* Au₉Ag₂CuIn₃ (space group P3m1), under an applied pressure of 4 GPa: MACE-MPA-0 (machine-learned potential) mean atomic volume 20 Å3/atom
* AlGa₂N₃ (space group Cc), uniaxial [100] strain of -1.5%, laterally clamped: DFT-PBE directionally averaged hole effective mass (harmonic mean) 0.522 m0, energy relative to the unstrained structure 2.732 meV per atom, applied uniaxial stress (σ > 0 for tension) -5.216 GPa
* Sn₂GeSi₃N₈ (space group Pm), +2.4% [001] uniaxial strain: DFT-PBE mean atomic volume 13 Å3/atom
* TaPO (space group P2₁/c): SCAN (remark: doubtful: it includes the strain energy of another functional's geometry) formation energy from the elements -1.5 eV/atom
* ordered Ga₀.₂₅Al₀.₇₅Sb (space group P-4m2), under an applied pressure of 2 GPa: DFT (LDA) lattice parameter a 4.281 Å, cell length c 12.06 Å, density 4.790 g/cm^3, average nearest-neighbor distance ⟨d_NN⟩ 2.616 Å, shortest Sb nearest-neighbour distance 2.605 Å, maximum first-shell bond length around antimony 2.623 Å
* VHfZrNbO8 (space group I-4): HSEsol magnetization M 0.2 μB per atom
* BaPbZr2O6 (space group Pmm2): HSE06@PBE calculated lowest direct bandgap 4.924 eV
* Ti2Co3Al3 (space group P-4m2): DFT-PBE lattice parameter a 3.694 Å, cell length c 7.815 Å, density 5.505 g/cm^3, average nearest-neighbor distance ⟨d_NN⟩ 2.614 Å, shortest Ti nearest-neighbour distance 2.612 Å, maximum first-shell bond length around titanium 2.747 Å
* Sc₂Te₃ (scandium(III) telluride), 2D sheet: DFT-PBEsol lowest zone-center optical phonon frequency (negative if imaginary) 48.60 cm⁻¹
* GeAs₂S₂Te₂ (space group R3m): rev-vdW-DF2 mean atomic volume 24 Å3/atom
* SiO₂ (silicon dioxide) (space group P3₂21), under an applied pressure of 9 GPa: non-SCC DFTB (tight binding) mean atomic volume 10 Å3/atom; vs measured: SiO2 (P3121) at ambient pressure: volume = 12.56 Å³/atom (diffraction)
* Sn4GeSe10 (space group P-3m1): PBEsol+D3 calculated E_gap 0.0 eV
* ordered Ge₀.₆Si₀.₄ (space group R-3m): PET-OMAD-S (machine-learned potential) mean atomic volume 22 Å3/atom
* ordered W₀.₇₅Mo₀.₂₅O₃ (space group Pmm2), biaxially strained by -4.5% in the (001) plane: PET-OMat-S (machine-learned potential) energy relative to the unstrained structure 77.59 meV per atom, avg. in-plane stress (+ = tension) -17.20 GPa
* Eu₂Ru₅Si₉ (space group I4/mmm): PBE+U magnetization M 0.0 μB per atom
* beta-tin(IV) nitride (space group P6₃/m): DFT (r2SCAN) bulk modulus K 126 GPa; vs measured: Sn3N4 (γ, spinel, Fd-3m): bulk modulus = 149 GPa (equation of state)
* TiSiO4 (space group I-4): PW91 lowest zone-center optical phonon frequency (negative if imaginary) 41.59 cm⁻¹
* HfSnO4 (space group R-3m): hybrid DFT (HSE06) calculated lowest direct bandgap 4.194 eV
* B-Nb2O5 (space group C2/c), +1.6% uniaxial strain along [010]: HSE06+D3(BJ) calculated lowest direct bandgap 4.195 eV; vs measured: unstrained Nb2O5 (orthorhombic T-phase, Pbam): band gap = 3.42 eV (powder, UV-vis spectroscopy)
* BiSb₃Se₆ (space group R3m), sheared by +1.5% between the [1-100] and [0001] axes: r2SCAN+D3(BJ) energy relative to the unstrained structure 0.394 meV per atom, τ_shear 0.313 GPa
* GaBAsSb (space group R3m): DFT-PBE (remark: without LO-TO splitting) highest optical phonon frequency at Γ 591 cm⁻¹
* Pb₂SnHfO₆ (space group P4/mmm): optB88-vdW calculated E_gap 2.5 eV
* ordered Sb₂Se₀.₅Te₂.₅ (space group P1), biaxially strained by +3% in the (100) plane: r2SCAN+D3(BJ) calculated E_gap 0.3 eV
* WNbS₃Se (space group P3m1): r2SCAN+rVV10 (remark: doubtful: it includes the strain energy of another functional's geometry) formation energy from the elements -1.0 eV/atom
* CdHgSTe (space group P3m1): hybrid DFT (HSE06) calculated E_gap 0.0 eV
* BiGaAsSb (space group R3m): MACE-MPA-0 (machine-learned potential) (remark: without LO-TO splitting) highest optical phonon frequency at Γ 126 cm⁻¹
* Sc₂InAl₂N₅ (space group C2/m), biaxially strained by +1% in the (010) plane, cell otherwise fixed: DFT-PBEsol average nearest-neighbor distance ⟨d_NN⟩ 2.114 Å, shortest Sc nearest-neighbour distance 2.131 Å, maximum first-shell bond length around scandium 2.391 Å
* antifluorite magnesium plumbide, lattice fixed to that of Mg₂Sn: DFT-PBEsol lowest zone-center optical phonon frequency (negative if imaginary) 185.7 cm⁻¹
* Zr3Cu4Si2 (space group P-62m): DFT-PBEsol N(E) within ~0.2 eV of E_F 0.377 states/eV per atom
* Sn₃PbSe₂Te₂ (space group I4/mmm), biaxially strained by -3% in the (001) plane: DFT (r2SCAN) calculated E_gap 0.0 eV
* ilmenite TiFeO₃ (space group R-3): DFT-PBE mean atomic volume 11 Å3/atom; vs measured: volume = 10.53 Å³/atom (diffraction)
* rutile titania, sheared by +3% between the [001] and [100] axes: DFT-PBE calculated lowest direct bandgap 1.846 eV; vs measured: unstrained TiO2 (rutile, P42/mnm): smallest direct gap = 3.2 eV